In experiments on VSe2 (1T trigonal, P-3m1), the bulk modulus is 46.5 GPa (300 K, high-pressure powder x-ray diffraction). optB88-vdW predicts that 1T-VSe2 (at 0.5 GPa) has an incompressibility of 40 GPa.
DFT-r2SCAN gives RbTlSc2Se4 in P-6m2 an incompressibility of 45 GPa.